Simulation summary

rev-vdW-DF2 predicts that trigonal Hf2Pt3S5Se5 [P3m1, No. 156] has a density of states within about 0.4 eV of the Fermi level of 0.206 states/eV per atom.

SevenNet-l3i5 (machine-learned potential) gives trigonal Co7Ni2Cu [P3m1, No. 156] a shear modulus (Hill average) of 67.18 GPa, a Young's modulus (Hill average) of 178.3 GPa, an elastic constant C11 of 263.9 GPa, an elastic constant C12 of 150.1 GPa, an elastic constant C13 of 95.18 GPa and an elastic constant C33 of 337.0 GPa.

DFT-LDA predicts that hexagonal Zr4HfSiN2 [P-6m2, No. 187] ((0001) in-plane biaxial strain of +2.4%) has a density of states within about 0.2 eV of the Fermi level of 0.655 states/eV per atom.

r2SCAN+D3(BJ) gives monoclinic NbMoS4 [P2/m, No. 10] (remark: doubtful: the result may have an error that comes from the set-up or the analysis) a reflectance at 589 nm of 25.88 %, a refractive index at 589 nm of 1.751 and an extinction coefficient at 589 nm of 1.372.

DFT (r2SCAN) gives hexagonal MgCdZnTe3 [P6_3mc, No. 186] a mean electron mass of 0.13 m_e.

DFT (r2SCAN) gives tetragonal Pb4ZnS5 [I4, No. 79] (using the Pb4CdS5 cell parameters) (remark: doubtful) a hole mass (harmonic mean over directions) of 0.521 m_e.

DFT (r2SCAN) predicts that bilayer nickelate La326 ((001) in-plane biaxial strain of -1.2%) has a volume of 13.5 Å³/atom. Experimentally, unstrained La3Ni2O6 (I4/mmm) has a volume of 13.83 Å³/atom (298 K, diffraction).

DFT-LDA predicts that Cu2NiSn [R3m] (at 5 GPa) has a density of states within about 0.2 eV of the Fermi level of 0.408 states/eV per atom.

PET-OMAD-S (machine-learned potential) gives orthorhombic PbSnO3 (lead metastannate) [Pnma, No. 62] (pressure: 6 GPa) an enthalpy relative to the Fd-3m structure of -148.3 meV/atom.

hybrid DFT (HSE06) gives orthorhombic NbRu4Al3 [Cmmm, No. 65] ((100) in-plane biaxial strain of +0.8%) a volume of 13.9 Å³/atom.

hybrid DFT (HSE06) predicts that Cs2Hg2Te3 [C2/m] has a volume of 43.5 Å³/atom.

PET-OMAD-S+D3(BJ) (machine-learned potential) predicts that C2HgN2Se2 [P21/c] has a volume of 19.4 Å³/atom.

DFT (r2SCAN) gives tetragonal Sc2Cu2Sn [P4/mbm, No. 127] a reflectance at 589 nm of 52.24 %, a refractive index at 589 nm of 3.433, an extinction coefficient at 589 nm of 3.017, a refractive index at 193 nm of 1.585 and an extinction coefficient at 193 nm of 2.304.

hybrid DFT (HSE06) gives hexagonal K2ScInO4 [P-6m2, No. 187] ((0001) in-plane biaxial strain of +2%) (remark: doubtful) a hole mass (harmonic mean over directions) of 1.261 m_e.

DFT (PBEsol) gives trigonal In3NP2 [P3m1, No. 156] ((0001) in-plane biaxial strain of -1.6%) a volume of 21.4 Å³/atom.

rev-vdW-DF2 predicts that orthorhombic NdS3 [Cmcm, No. 63] (pressure: 1 GPa) has a net moment of 0.72 μB/atom.